With DFT-PBEsol, we obtain for the (001) surface of rock-salt ScBi (Fm-3m) (11.9 Å film) a density of states within about 0.2 eV of the Fermi level of 0.205 states/eV per atom.
Calculations on MoTaO4 (Pm) with DFT-PBE yield a density of states within about 0.2 eV of the Fermi level of 0.310 states/eV per atom.
With DFT-PBEsol, we obtain for Au2Nb3(001) (I4/mmm) (film thickness 7.6 Å) (remark: doubtful: the k-mesh, or the interpolation on it, may be too coarse) a density of states within about 0.2 eV of the Fermi level of 1.001 states/eV per atom.
Calculations on VTiO4 (Cmmm) with DFT (LDA) yield a density of states within about 0.2 eV of the Fermi level of 0.477 states/eV per atom, a spin polarisation near the Fermi level of 81.17 % and a largest spin moment on one atom of 0.674 μB.
Calculations on NbP(11-20) (P-6m2) (film thickness 11.5 Å) with DFT-PBE yield a density of states within about 0.2 eV of the Fermi level of 0.506 states/eV per atom.
With DFT (LDA), we obtain for the (100) surface of Pb3Si2C (I-4m2) (6.2 Å film) a density of states within about 0.2 eV of the Fermi level of 0.420 states/eV per atom.
Calculations on Ag(111) (film thickness 21.1 Å) with r²SCAN+SOC yield a density of states within about 0.2 eV of the Fermi level of 0.276 states/eV per atom.
With RPBE, we obtain for TiHfN2(110) (P4/mmm) (film thickness 6.6 Å) a density of states within about 0.2 eV of the Fermi level of 0.417 states/eV per atom.
Calculations on the (010) surface of MgCuAl2 (Cmcm) (4.6 Å film) with PBE+D3 (remark: doubtful) yield a density of states within about 0.2 eV of the Fermi level of 0.449 states/eV per atom.
Calculations on rock-salt ScSb (Fm-3m) with PW91 yield a density of states within about 0.2 eV of the Fermi level of 0.179 states/eV per atom and a mean Fermi velocity of 6.617 10⁵ m/s.
With DFT-PBEsol, we obtain for Fe2PtNi (Pmmm) a density of states within about 0.2 eV of the Fermi level of 0.625 states/eV per atom, a mean Fermi velocity of 4.103 10⁵ m/s, a spin polarisation near the Fermi level of -44.98 % and a largest spin moment on one atom of 2.732 μB.
Calculations on WP2 (C2/m) with rev-vdW-DF2 yield a density of states within about 0.2 eV of the Fermi level of 0.301 states/eV per atom.
Calculations on the (100) facet of cuprostibite (Cu2Sb) (film thickness 8.1 Å) with DFT-PBE yield a density of states within about 0.2 eV of the Fermi level of 0.387 states/eV per atom.
With DFT-PBE, we obtain for monoclinic TiO(010) (film thickness 8.3 Å) a density of states within about 0.2 eV of the Fermi level of 0.399 states/eV per atom.
Calculations on NiMnTe2(10-10) (P-3m1) (film thickness 3.5 Å) with WC yield a density of states within about 0.2 eV of the Fermi level of 0.692 states/eV per atom, a spin polarisation near the Fermi level of -12.82 % and a largest spin moment on one atom of 4.255 μB.
With DFT-PBE, we obtain for Ni(111) (film thickness 9.9 Å) a density of states within about 0.2 eV of the Fermi level of 1.625 states/eV per atom, a spin polarisation near the Fermi level of -80.09 % and a largest spin moment on one atom of 0.680 μB.
Calculations on CoNiAl2 (P4/mmm) with DFT-PBEsol yield a density of states within about 0.2 eV of the Fermi level of 0.575 states/eV per atom and a mean Fermi velocity of 3.845 10⁵ m/s.
Calculations on Zr2Hf3N5(010) (Immm) (film thickness 9.0 Å) with DFT (LDA) yield a density of states within about 0.2 eV of the Fermi level of 0.417 states/eV per atom.
With DFT-PBE, we obtain for the (010) surface of Ni2GeSi (Pmn21) (5.3 Å film) a density of states within about 0.2 eV of the Fermi level of 0.810 states/eV per atom.
With DFT-PBEsol, we obtain for bcc Fe(001) (film thickness 9.9 Å) a density of states within about 0.2 eV of the Fermi level of 1.175 states/eV per atom, a spin polarisation near the Fermi level of -18.89 % and a largest spin moment on one atom of 2.957 μB.
With DFT-PBEsol, we obtain for Zr2CSi(010) (Pmc21) (film thickness 15.1 Å) a density of states within about 0.2 eV of the Fermi level of 0.402 states/eV per atom.
Calculations on a (0001) film of NbC (with a thickness of about 9 Å) with DFT-PBE yield a density of states within about 0.2 eV of the Fermi level of 0.413 states/eV per atom.
With DFT-r2SCAN, we obtain for Au(001) (film thickness 8.3 Å) a density of states within about 0.2 eV of the Fermi level of 0.268 states/eV per atom.
With DFT-PBE, we obtain for MoIrO5(010) (Amm2) (film thickness 5.9 Å) a density of states within about 0.2 eV of the Fermi level of 0.412 states/eV per atom.
With DFT-r2SCAN, we obtain for GeSb2Te4(10-11) (R-3m) (film thickness 11.0 Å) (remark: doubtful) a density of states within about 0.2 eV of the Fermi level of 0.178 states/eV per atom.
Calculations on Pd3Ti2 (Cmcm) with DFT-PBEsol yield a density of states within about 0.2 eV of the Fermi level of 0.800 states/eV per atom.
With DFT-PBE, we obtain for rhombohedral Bi(10-11) (film thickness 14.8 Å) (remark: doubtful) a density of states within about 0.2 eV of the Fermi level of 0.326 states/eV per atom.
Calculations on SnPtCdLi(110) (F-43m) (film thickness 6.9 Å) with DFT-PBEsol (remark: doubtful) yield a density of states within about 0.2 eV of the Fermi level of 0.371 states/eV per atom.
With DFT-PBE, we obtain for SnSi2Ge3 (P3m1) a density of states within about 0.2 eV of the Fermi level of 0.059 states/eV per atom.
Calculations on PtTiSiGe(100) (Pmn21) (film thickness 5.5 Å) with DFT-r2SCAN yield a density of states within about 0.2 eV of the Fermi level of 0.714 states/eV per atom.
With PW91, we obtain for Pt2Mo-type Ni2V (Immm) a density of states within about 0.2 eV of the Fermi level of 0.901 states/eV per atom and a mean Fermi velocity of 3.338 10⁵ m/s.
In the lab, Cr2BaAs2 (I4/mmm) shows an ordered moment of 1.88 μB (ThCr2Si2 type tetragonal, for Cr, 2 K, powder neutron diffraction). With DFT-PBE, we obtain for Cr2BaAs2 (I4/mmm) (remark: not the ground state) a density of states within about 0.2 eV of the Fermi level of 0.707 states/eV per atom, a spin polarisation near the Fermi level of -23.10 % and a largest spin moment on one atom of 2.239 μB.